Simulation summary

PBEsol run on LaAu3Al3 (Pmmn) finished: volume = 19.1 Å³ per atom
PBEsol run on Co7 Fe1 Mn2 (P1, #1) finished: volume = 10.8 Å³ per atom
PBEsol run on Fe3Ga (Cmcm) finished: volume = 11.6 Å³ per atom; vs experiment: Fe3Ga (Pm-3m): volume 12.67 Å³/atom (diffraction)
HSE06 run on Hf1 O4 V1 (C2/m, #12) finished: volume = 12.9 Å³ per atom
PET-OMat-S+D3(BJ) (machine-learned potential) run on ScHI2 (R3m) finished: volume = 22.9 Å³ per atom
PET-OMAD-S (machine-learned potential) run on Au2 In3 Pd1 Sn1 (P-1, #2) finished: volume = 21.6 Å³ per atom
PBEsol run on Ca3 Fe1 N3 (Cmcm, #63) finished: volume = 14.7 Å³ per atom
rev-vdW-DF2 run on Mg4Al3GaTe4Se6 (Cm) finished: volume = 25.8 Å³ per atom
r²SCAN run on Pb6TeSe3Br4 (P1) finished: volume = 35.9 Å³ per atom
r2SCAN+D3(BJ) run on diantimony trisulfide (P21/c, #14) finished: volume = 26.1 Å³ per atom; vs experiment: Sb2S3 (Pnma): volume 24.38 Å³/atom (293 K, diffraction)
r²SCAN run on Ag1 O1 Se1 Y1 (R-3m, #166) finished: volume = 18.6 Å³ per atom
r²SCAN run on Co8 Pt1 (I4/mmm, #139) finished: volume = 11.4 Å³ per atom